Simulation summary

Ba3Bi2TeO9 (P-3c1, #165) by HSE06+D3 → formation energy -2.0 eV per atom
SiB6 (Pm-3m) by rev-vdW-DF2 → formation energy 0.4 eV per atom; vs expt.: SiB6 (phase not stated): formation enthalpy -122 kJ/mol
layered perovskite Sr2RuO4 (I4/mmm, #139) by BLYP → formation energy -2.2 eV per atom
KSb5S8 (Pc, #7) by BLYP (remark: it relaxed far from the starting structure) → formation energy -0.4 eV per atom
RbSn2Br5 (I4/mcm, #140) by r2SCAN+D4 → formation energy -1.2 eV per atom
argyrodite-type Ag7AsS6 by PBE0 → formation energy -0.2 eV per atom; vs expt.: formation enthalpy -201 kJ/mol (by electromotive force measurements)
Ta5Ge3 (I4/mcm, #140) by r2SCAN+rVV10 → formation energy -0.4 eV per atom
K3Cu3Th2S7 (Cmcm, #63) by optB86b-vdW → formation energy -1.4 eV per atom
MnSiO3 (P21/c) by optB88-vdW → formation energy -2.4 eV per atom; vs expt.: MnSiO3 (rhodonite, P-1): formation enthalpy -1320.9 kJ/mol (298.15 K)
SrMg3SiN4 (I4_1/a, #88) by r2SCAN → formation energy -1.2 eV per atom
ZrB12 (Fm-3m) by PBE → formation energy -0.2 eV per atom
Nb4AlC3 MAX phase by OFR2 → formation energy -0.7 eV per atom
α-MnMoO4 by r2SCAN0 → formation energy -2.2 eV per atom; vs expt.: formation enthalpy -284.8 kcal/mol, or -2.058 eV/atom (298 K, solution calorimetry)
ScCu2 (I4/mmm) by PBE0 → formation energy -0.3 eV per atom
C40 TaSi2 (P6422) by OFR2 → formation energy -0.4 eV per atom; vs expt.: formation enthalpy -117 kJ/mol (298 K)
CaI2 (P-3m1, #164) by PBE+D3 → formation energy -1.7 eV per atom; vs expt.: formation enthalpy -127.8 kcal/mol (CdI2 type, 298 K)